Computed values

Experimentally, Co0.75Mn0.25 (alloy, Fm-3m) has a saturation moment per atom of 0.5 μB (magnetisation). MnCo₃ [Pm3̄m] was studied in DFT-LDA (remark: doubtful), where its net spin moment equals 0.35 μ_B/atom.

SrCaGaNbO₆ [I4̄] was studied in MACE-MPA-0 (machine-learned potential), where its enthalpy of formation equals -2.79 eV/atom.